DFT results

optB86b-vdW gives N1 V3 (space group No. 182) (in the Fe3N lattice) a density of states within about 0.2 eV of the Fermi level of 1.133 states/eV per atom.

DFT (PBEsol) predicts that Ge4 P4 Ru1 (space group No. 1) (ε_biax = -3% in the (001) plane) has an energy relative to the unstrained cell of 23.27 meV/atom and a mean in-plane stress, positive in tension of -7.156 GPa.

DFT (PBEsol) gives Au2 Lu1 Si2 (space group No. 139) a density of states within about 0.2 eV of the Fermi level of 0.223 states/eV per atom.

r2SCAN+D3(BJ)-ATM gives Al2 In3 Sb5 (space group No. 119) a volume of 32 Å³/atom.

Stillinger-Weber (force field) gives Hg3 Se1 Te3 Zn1 (space group No. 160) a shear modulus (Hill average) of 16.59 GPa, a Young's modulus (Hill average) of 44.53 GPa, an elastic constant C11 of 69.50 GPa, an elastic constant C12 of 35.52 GPa, an elastic constant C13 of 34.59 GPa and an elastic constant C33 of 76.06 GPa.

HISS gives α-SnS (space group Pnma) a calculated band gap of 1.6 eV. When SnS (Pnma) is measured, the band gap is 1.05 eV (alpha-SnS, orthorhombic Pnma).

DFT-LDA predicts that Br6 Cr1 Mg1 (space group No. 148) (remark: doubtful: it includes the strain energy of another functional's geometry) has an energy of formation of -1.1 eV/atom.

MS0 predicts that Ge1 S1 Se1 Sn1 (space group No. 160) (ε_biax = +3% in the (0001) plane) has a calculated smallest direct gap of 0.315 eV.

MACE-MPA-0 (machine-learned potential) predicts that Ba2LuZrO6 (space group C2/m) has an energy of formation of -3.2 eV/atom.

HSE06 hybrid DFT predicts that Zn2ZrN2 (space group P-3m1) (on the lattice of Mg2ZrN2) (remark: without LO-TO splitting) has a top optical phonon of 559 cm-1.

optB86b-vdW+U gives YPt5Al2 (space group I4/mmm) a density of states within about 0.2 eV of the Fermi level of 0.225 states/eV per atom.

DFT (PBEsol) gives In4 P3 Sb1 (space group No. 38) (ε_biax = +0.75% in the (100) plane) a volume of 28 Å³/atom.

v2-sregTM predicts that Al2 Se6 Zn3 (space group No. 146) has a mean electron mass of 0.17 m_e.

SCAN predicts that S1 Ti1 (space group No. 187) has a density of states within about 0.4 eV of the Fermi level of 0.268 states/eV per atom.

r2SCAN+SOC predicts that InAsS (space group P21/m) (+0.8% uniaxial strain along [100]) has an energy relative to the unstrained cell of -0.185 meV/atom and a uniaxial stress, positive in tension of -0.056 GPa.

r2SCAN meta-GGA gives Cu3 S3 Se1 V1 (space group No. 160) (+0.75% [11-20] uniaxial strain) a volume of 20 Å³/atom.